DFT results

Q: What does DFT (r2SCAN) give for B2 HfCo (space group Pm-3m)?
A: The lattice parameter along the a axis is 3.169 angstrom.
Measurements on HfCo (Pm-3m) find a = 3.164 Å (diffraction).

Q: What does r2SCANh give for the Gd-Ir compound GdIr₂ (space group Fd-3m)?
A: The lattice parameter along the a axis is 7.552 angstrom.
When it is measured, a = 7.55 Å (C15 Cu2Mg type).

Q: What does revPBE give for tetragonal scheelite BiVO₄?
A: The lattice parameter along the a axis is 5.198 angstrom and the c is 11.898 angstrom.
When BiVO4 (I41/a) is measured, a = 5.147, c = 11.722 Å (tetragonal scheelite type).

Task: estimate the HSE06+D3 result for Ta2AlC MAX phase (space group P63/mmc).
Answer: lattice parameter along the a axis 3.045 angstrom and c 13.684 angstrom
Experiment gives it a = 3.075, c = 13.83 Å.

Task: estimate the DFT (PBE) result for GdFeO₃ perovskite.
Answer: lattice parameter along the a axis 5.678 angstrom, b-axis lattice constant 7.693 angstrom and c 5.351 angstrom
In the lab, it shows a = 5.608, b = 7.668, c = 5.349 Å (powder XRD, on the paper's own axes).

Task: estimate the MS2 result for UAl3 (space group Pm-3m).
Answer: lattice parameter along the a axis 4.239 angstrom
In experiments on it, a = 4.264 Å (AuCu3-type cubic, quoted from earlier work).

Q: What does revPBE give for potassium fluoride (KF) (space group Fm-3m)?
A: The lattice parameter along the a axis is 5.554 angstrom.
Experimentally, it has a = 5.33 Å.

Q: What does PBE0 give for the Lu-Ni compound LuNi (space group Pnma)?
A: The lattice parameter along the a axis is 6.941 angstrom, the b-axis lattice constant is 4.077 angstrom and the c is 5.322 angstrom.

Q: What does hybrid DFT (HSE06) give for cesium silver telluride (CsAg₅Te₃) (space group P4₂/mnm)?
A: The lattice parameter along the a axis is 14.886 angstrom and the c is 4.645 angstrom.
Experiment gives it a = 14.672, c = 4.601 Å (diffraction).

Task: estimate the DFT (PBE) result for cubic Rb₂TeBr₆.
Answer: lattice parameter along the a axis 11.097 angstrom
In experiments on it, a = 10.713 Å (X-ray diffraction).

Q: What does DFT (r2SCAN) give for lacunar spinel AlV₄S₈ (space group F-43m)?
A: The lattice parameter along the a axis is 9.700 angstrom.
Experiment gives it a = 9.688 Å (single crystal, single-crystal X-ray diffraction).

Q: What does BLYP give for SnGeS₃ (space group P2₁/c) (remark: it relaxed far from the starting structure)?
A: The lattice parameter along the a axis is 13.015 angstrom, the b-axis lattice constant is 11.404 angstrom, the c is 7.107 angstrom and the ∠(a, c) is 99.47 °.
When it is measured, b = 10.22, c = 6.873 Å (on the paper's own axes).

Task: estimate the r2SCAN+D3 result for MnPS₃ (space group C2/m) (remark: D3 may have made this false).
Answer: lattice parameter along the a axis 6.019 angstrom, b-axis lattice constant 10.431 angstrom, c 6.749 angstrom and ∠(a, c) 107.10 °
Measurements on it find a = 6.078, b = 10.533, c = 6.789 Å (monoclinic layered, single crystal, single-crystal XRD, on the paper's own axes).

Q: What does r2SCAN+D3 give for Nd3Ga3Ge2O10S3 (space group P-62c)?
A: The lattice parameter along the a axis is 10.020 angstrom and the c is 7.334 angstrom.
Experiment gives Nd3Ga3Ge2O10S3 (P-62c) a = 10.016, c = 7.337 Å (hexagonal, single crystal).

Q: What does PBE+U give for huanzalaite (MgWO₄)?
A: The lattice parameter along the a axis is 4.739 angstrom, the b-axis lattice constant is 5.743 angstrom, the c is 4.986 angstrom and the ∠(a, c) is 90.81 °.
Experimentally, MgWO4 (P2/c) has a = 4.689, b = 5.675, c = 4.928 Å (wolframite, powder x-ray diffraction, on the paper's own axes).

Task: estimate the revPBE+D3 result for NiAs-type PtSn (space group P6₃/mmc).
Answer: lattice parameter along the a axis 4.107 angstrom and c 5.450 angstrom
Measurements on PtSn (P63/mmc) find a = 4.111, c = 5.439 Å (NiAs type (B8), X-ray diffraction).